Computed values

| compound | space group | system | lab value | functional | remark | result |
|---|---|---|---|---|---|---|
| 3R-MoSe₂ | - | 2D sheet, 4 layers | - | PBE+D3(BJ) | doubtful | electron affinity 4.16 eV |
| GeSe₂ | Ibam, orthorhombic | - | GeSe2 (P21/c): band gap = 2.74 eV (at an unstated temperature) | LDA | - | calculated band gap 0.43 eV |
| lithium molybdenum chromium oxide (Li₄MoCrO₈) | Amm2, orthorhombic | neutral lithium vacancy (site 2 of 3), 28-atom cell | - | PBEsol | - | calculated widest gap near the Fermi level 2.668 eV; calculated gap between filled and empty levels 0.000 eV |
| indium arsenide (InAs) | - | (110) slab, about 9 Å thick | - | WC | - | electron affinity 3.94 eV |
| PbSiGe2 | R3m | neutral Ge interstitial, 28-atom cell, from the pure elements | - | LDA | doubtful: it includes the strain energy of another functional's geometry | formation energy 1.51 eV |
| PbCdSSe | R3m, rhombohedral | (112̄0) face, 8.1 Å film | - | HSE06@PBE | - | calculated band gap 2.19 eV |
| potassium lanthanum iridium oxide (KLaIrO₄) | I4mm, tetragonal | nitrogen incorporated on the oxygen sublattice (next to 1 Ir), 5% N | - | PBEsol | - | lattice constant a 3.906 Å; lattice constant c 12.53 Å; mean distance from the doped site to its nearest neighbour 1.946 Å; change in volume per atom 0.123 % |
| η2-AlCu | - | - | - | revPBE | - | density of states within about 0.2 eV of the Fermi level 0.214 states/eV per atom |